{"compound": "marcasite-type ruthenium diantimonide", "method": "r2SCANh", "atomic volume [Å^3/atom]": 21.2, "measured": "volume = 21.05 Å³/atom (diffraction)"}
{"compound": "orthorhombic Re3Ni", "space_group": "Pmmn, No. 59", "method": "r2SCAN+rVV10", "incompressibility [GPa]": 368}
{"compound": "orthorhombic NdNi2Si", "space_group": "Cmcm, No. 63", "method": "r²SCAN", "incompressibility [GPa]": 123}
{"compound": "tetragonal WRu3Si2", "space_group": "P4/mmm, No. 123", "system": "(103) surface", "method": "r²SCAN", "work function Φ [eV]": 4.95}
{"compound": "CdZn3Se4", "space_group": "I-42m", "method": "r2SCAN+rVV10", "atomic volume [Å^3/atom]": 23.8}
{"compound": "rhombohedral Ca6ZnHf(BO3)6", "space_group": "R-3, No. 148", "system": "ISPIN = 1", "method": "r²SCAN", "enthalpy of formation [eV atom⁻¹]": -2.99}
{"compound": "monoclinic AgCr3O8", "space_group": "C2/m, No. 12", "method": "HSE", "magnetic moment [μB/atom]": 0.00}
{"compound": "monoclinic Hf3ZrO", "space_group": "C2/m, No. 12", "system": "(001) surface", "method": "RPBE", "remark": "on (001), with the saddle 0.08 eV below the gas", "dissociative adsorption barrier of gas-phase NH3 (RPBE) [eV]": 0.00}
{"compound": "Sc3TcGa2", "space_group": "Cmmm", "method": "r²SCAN", "rigidity modulus [GPa]": 59, "Young's modulus [GPa]": 148}
{"compound": "vanadium aluminum carbide MAX phase", "system": "Cl at infinite dilution", "method": "GGA-PBEsol", "heat of solution of chlorine on the carbon sublattice [eV]": 1.45, "C-site substitutional solution enthalpy of Cl at solute saturation [eV]": 3.46, "volume change per Cl atom substituting for C [Å³]": 8.5}
{"compound": "monoclinic Au5Sn2", "space_group": "C2/m, No. 12", "system": "(10-1) surface, slab: large", "method": "RPBE", "RPBE ΔE_ads(*O) [eV]": 1.09, "OH adsorption energy using the revised PBE functional of Hammer, Hansen and Nørskov [eV]": 0.02, "O adsorption energy minus OH adsorption energy (RPBE) [eV]": 1.07}
{"compound": "orthorhombic Ca2ZnP2", "space_group": "Cmc2_1, No. 36", "system": "(130) surface", "method": "r²SCAN", "γ_surf [J m-2]": 0.82}
{"compound": "Rh2O3(II)-type gallium(III) oxide", "method": "HSE", "calculated smallest direct band-gap energy Eg,dir [eV]": 4.49, "density ρ [g/cm³]": 6.65, "formation energy ΔEcp relative to the most competing phases [meV atom⁻¹]": 92, "measured": "Ga2O3 (corundum, R-3c): density = 6.44 g/cm³ (calculated from unit cell); Ga2O3 (β, C2/m): smallest direct gap = 4.9 eV (ARPES)"}
{"compound": "Ti2Be2Ga", "space_group": "Cmmm", "method": "r²SCAN", "enthalpy of formation [eV atom⁻¹]": -0.37}
{"compound": "hexagonal CaNi4B", "space_group": "P6/mmm, No. 191", "system": "(10-10) surface, ISPIN = 1", "method": "r²SCAN", "γ_surf [J m-2]": 1.91}
{"compound": "Al(SH)S", "space_group": "Cmc21", "system": "(010) surface", "method": "r2SCAN+rVV10", "ionization energy [eV]": 5.66}
{"compound": "rhombohedral Pd2AgAu", "space_group": "R3m, No. 160", "system": "(10-14) surface", "method": "RPBE", "γ_surf [J m-2]": 0.80}
{"compound": "Pd2AuSn2", "space_group": "P3m1", "system": "(11-20) surface", "method": "RPA, on RPBE's structures", "E_ads(H) from the RPA [eV]": -0.01, "E_ads^RPA(CO) [eV]": -0.56, "E_ads(H) − E_ads(CO) (RPA) [eV]": 0.55}
{"compound": "rhombohedral Zr2Zn3Al", "space_group": "R-3m, No. 166", "method": "r2SCAN+rVV10", "highest magnetic moment on any atom [Bohr magnetons]": 0.53, "saturation magnetisation μ_0M_s [T]": 0.00, "modulus of the electron spin polarization P(EF) [%]": 0.00, "FM stabilisation energy against the most favourable competing order [meV per magnetic atom]": -5}
{"compound": "monoclinic CsUO3F", "space_group": "P2_1/m, No. 11", "method": "r²SCAN", "atomic volume [Å^3/atom]": 19.1}
{"compound": "rhombohedral CdGaAsS", "space_group": "R3m, No. 160", "method": "HSE", "calculated smallest direct band-gap energy Eg,dir [eV]": 1.46, "bandgap calculated with spin–orbit coupling (SOC) [eV]": 1.36}
{"compound": "CuInTe2", "space_group": "I-42d", "system": "(102) surface", "method": "r²SCAN", "γ_surf [J m-2]": 0.38}
{"compound": "trigonal Au2Ga2Sb", "space_group": "P-3m1, No. 164", "system": "(11-21) surface", "method": "r²SCAN", "remark": "perhaps lowered by a distortion", "γ_surf [J m-2]": 0.34}
{"compound": "Dy2Zr2O7 pyrochlore", "method": "HSE", "remark": "4f levels left out", "calculated smallest direct band-gap energy Eg,dir [eV]": 4.38}